Simulation summary

## orthorhombic AgFe$_2$GaTe$_4$ (Aem2)
hybrid DFT (HSE06) results
remark: not the ground state
largest spin moment on one atom: 3.543 μB

## orthorhombic Cd$_2$FeHgTe$_4$ (Pmm2)
optB88-vdW+U results
largest spin moment on one atom: 3.626 μB

## hexagonal Gd$_2$O$_2$S
HSE03 results
largest spin moment on one atom: 6.847 μB
observed: ordered moment 6.78 μB (powder, for Gd, 1.8 K, magnetisation plateau above 12 T)

## cubic KMnCl$_3$, under biaxial strain of -3% in the (111) plane, other dimensions fixed
SCAN+rVV10 results
largest spin moment on one atom: 4.427 μB
observed: unstrained KMnCl3 (β, Pnma): ordered moment 3.78 μB (for Mn, spiral magnetic structure)

## monoclinic CoAg$_3$Cu$_2$ (C2/m), 120° spin-spiral state
DFT (PBEsol) results
largest spin moment on one atom: 1.470 μB
density of states within about 0.4 eV of the Fermi level: 0.782 states/eV per atom

## VSnO4 (I41md), spins up-down-up-down
hybrid DFT (HSE06) results
largest spin moment on one atom: 0.978 μB

## monoclinic C$_2$H$_8$MnN$_2$O$_4$Te$_2$ (P2$_1$/c), P = 8 GPa
rVV10 results
largest spin moment on one atom: 4.081 μB

## trigonal Ta$_2$MnS$_2$Se$_4$ (P3m1)
r2SCAN+rVV10 results
largest spin moment on one atom: 3.533 μB

## double perovskite Sr$_2$CaIrO$_6$
hybrid DFT (HSE06) results
remark: not the ground state; doubtful: differences from other cells or methods may come from unequal k-meshes, smearings or other settings
largest spin moment on one atom: 1.712 μB
observed: ordered moment 1.33 μB (for Ir, by neutron diffraction)

## tetragonal NpOSe (P4/nmm), +1.6% strain applied along the [100] axis
PBEsol+SOC results
largest spin moment on one atom: 2.804 μB
largest orbital moment on one atom, in size: 2.419 μB

## tetragonal Rb$_3$NiO$_2$ (P4$_2$/mnm), +0.75% strain applied along the [110] axis
hybrid DFT (HSE06) results
largest spin moment on one atom: 0.945 μB

## tetragonal Mn$_2$NiZnC (P4/mmm), 120° spin-spiral state
DFT (LDA) results
largest spin moment on one atom: 1.793 μB

## MgPt2Ni (P4/mmm), spins alternating (001) planes
DFT (PBEsol) results
remark: doubtful
largest spin moment on one atom: 0.494 μB

## MgMnSe2 (P-4m2), at 6 GPa
TPSSh results
largest spin moment on one atom: 4.371 μB

## monoclinic VHf$_2$SSe$_5$ (Cm)
HSE06+D3(BJ) results
largest spin moment on one atom: 1.740 μB

## monoclinic ScMnCl$_5$ (C2/c), 90° spin-spiral state
hybrid DFT (HSE06) results
largest spin moment on one atom: 4.286 μB
energy relative to the parallel start: -0.762 meV per Mn atom